Formula, Symmetry, Case, Theory, Remark, Result, experiment
ZnSe, R3m, +0.5% biaxial strain in the (0001) plane, DFT-HSE06, -, calculated smallest direct gap 2.341 eV, ZnSe (F-43m): band gap 2.7 eV (p-type)
C8H10INO, "P-1, no. 2", -, HSE06+D3, -, calculated smallest direct gap 3.203 eV, -
BaSbAsO6, P312, -, DD-RSH-CAM, -, calculated smallest direct gap 6.863 eV, -
MgC2, "P42/mnm, no. 136", +1.6% biaxial strain in the (001) plane, DFT-HSE06, -, "calculated smallest direct gap 4.074 eV; median energy of the optical transitions 8.355 eV; energy relative to the unstrained cell 4.301 meV/atom; mean in-plane stress, positive in tension 3.337 GPa", -
KCd2Zn2As3, R-3m, -, PBEsol0, -, calculated smallest direct gap 1.072 eV, -
Ag2Te3, "Fdd2, no. 43", +3.6% shear strain between [001] and [100], DFT-r2SCAN, doubtful: the gap is so narrow that the bands may be crossed or inverted, calculated smallest direct gap 0.474 eV, -
TlAuI4, "C2/m, no. 12", -, rev-vdW-DF2, -, calculated smallest direct gap 0.317 eV, -
AlB2N2P, "P3m1, no. 156", -, TPSS, -, calculated smallest direct gap 1.246 eV, -
stannite ZnCu2GeSe4, "I-42m, no. 121", +0.75% biaxial strain in the (110) plane, DFT-HSE06, -, "calculated smallest direct gap 0.826 eV; energy relative to the unstrained cell 0.936 meV/atom; mean in-plane stress, positive in tension 0.900 GPa", "unstrained ZnCu2GeSe4 (I-4): band gap 1.38 eV (powder, diffuse reflectance)"
ZnSnPb2S4, "Pm, no. 6", -, r²SCANh, -, calculated smallest direct gap 2.550 eV, -
α-PbO2-type SnO2, Pbcn, "-4.5% biaxial strain in the (100) plane, other dimensions held", DFT-r2SCAN, -, calculated smallest direct gap 2.963 eV, "SnO2 (Pbcn): band gap 3.74 eV (film, optical transmission)"
SnCdPb2Te4, "R3m, no. 160", at 2 GPa, HLE17, -, calculated smallest direct gap 1.106 eV, -
Mo2SSeTe2, "P3m1, no. 156", -, rev-vdW-DF2, -, calculated smallest direct gap 0.323 eV, -
Mg4SnSe5, R-3m, +3.38% shear strain between [0001] and [11-20], DFT-HSE06, -, calculated smallest direct gap 1.989 eV; hole mass (harmonic mean over directions) 0.580 m_e, -
Ag2CO3, P21/m, -, DFT-HSE06, -, calculated smallest direct gap 2.681 eV, -
ZnO2, "Pa-3, no. 205", +2% uniaxial strain along [110], DFT-r2SCAN, -, calculated smallest direct gap 2.894 eV, -
IBr3, "P-1, no. 2", -, HSE06+D3, -, calculated smallest direct gap 2.366 eV; hole mass (harmonic mean over directions) 2.051 m_e, -
B2SbAs, "Cm, no. 8", -, PBEsol0, -, calculated smallest direct gap 1.913 eV, -
TaYO4, "P21, no. 4", -, DFT-r2SCAN, -, calculated smallest direct gap 3.779 eV, TaYO4 (C2/c): band gap 5.0 eV (transmittance)
LaCO, C2/m, -, M11, -, calculated smallest direct gap 9.451 eV, -
PbSe, "Cmcm, no. 63", -, HSE06@PBE, -, calculated smallest direct gap 1.260 eV, "PbSe (rocksalt, Fm-3m): smallest direct gap 0.29 eV (300 K, direct)"
cubic TaScPb2O6, -, -, DD-RSH-CAM, -, calculated smallest direct gap 4.648 eV, -
C8H14O4, P1, +0.5% biaxial strain in the (010) plane, r²SCAN0, -, calculated smallest direct gap 8.014 eV, -
InAl4N2P3, R3m, +1% biaxial strain in the (0001) plane, B1WC, -, calculated smallest direct gap 0.731 eV, -
C6H8O2, "C2/c, no. 15", -, B3LYP, -, calculated smallest direct gap 4.034 eV, -
HgCN2, P21/c, at 2 GPa, optB88-vdW, -, calculated smallest direct gap 2.130 eV, -
SnMgF6, "R-3, no. 148", at 10 GPa, GW (G₀W₀@r²SCAN), -, calculated smallest direct gap 10.01 eV, -
Zr2Y2S7, "Fd-3m, no. 227", -, DFT-r2SCAN, -, calculated smallest direct gap 1.157 eV, -
AgBiSeTe, "R-3m, no. 166", -, DFT-HSE06, -, calculated smallest direct gap 1.122 eV, -
Ba2SrTi3O9, Cm, -, DFT-HSE06, -, calculated smallest direct gap 3.772 eV, -
C7H4Cl2O, P21, at 2 GPa, DSH, -, calculated smallest direct gap 4.740 eV, -
Sn2CuYS4, "P2/m, no. 10", -, M11, -, calculated smallest direct gap 5.370 eV, -